DFT results

[PBE+D3] CsGdZnTe3 (Cmcm) (remark: in its own antiferromagnetic order): total magnetic moment per atom = 0.00 Bohr magnetons per atom
[vdW-DF3-opt2] monoclinic Fe4Al13: total magnetic moment per atom = 0.00 Bohr magnetons per atom
[PBE] Zr5Ge3 (P63/mcm): total magnetic moment per atom = 0.00 Bohr magnetons per atom
[vdW-DF-cx] fluorite-type LaH2 (Fm-3m): total magnetic moment per atom = 0.00 Bohr magnetons per atom
[BLYP] β-Ti3Au (Pm-3n): total magnetic moment per atom = 0.00 Bohr magnetons per atom
[MS2] CeWO4Cl (Pc): total magnetic moment per atom = 0.14 Bohr magnetons per atom
[HSE06+D3] rhodochrosite (MnCO3) (R-3c) (remark: D3 may have made this false; in its own antiferromagnetic order): total magnetic moment per atom = 0.00 Bohr magnetons per atom
[LAK] TiAu2 (I4/mmm) (remark: in its own antiferromagnetic order): total magnetic moment per atom = 0.00 Bohr magnetons per atom
[r2SCAN] B2 LuIr (Pm-3m): total magnetic moment per atom = 0.03 Bohr magnetons per atom
[PBE+D3] C14 Laves phase HfMn2: total magnetic moment per atom = 0.34 Bohr magnetons per atom
[B3LYP] TiMn2 Laves phase (remark: in its own antiferromagnetic order): total magnetic moment per atom = 0.00 Bohr magnetons per atom
[r2SCAN0] polydymite (Ni3S4): total magnetic moment per atom = 0.00 Bohr magnetons per atom
[r2SCAN0] BaMnO3 (P63mc) (remark: in its own antiferromagnetic order): total magnetic moment per atom = 0.00 Bohr magnetons per atom
[r2SCAN+D4] V2GeC MAX phase: total magnetic moment per atom = 0.00 Bohr magnetons per atom
[r2SCAN] full-Heusler Rh2MnSn: total magnetic moment per atom = 1.26 Bohr magnetons per atom; vs experimental value: saturation moment per atom 0.775 μB (L2_1)
[PBE] post-perovskite CaIrO3 (remark: in its own antiferromagnetic order): total magnetic moment per atom = 0.00 Bohr magnetons per atom; vs experimental value: saturation moment per atom 0.008 μB (polycrystal, 5 K, SQUID magnetometry)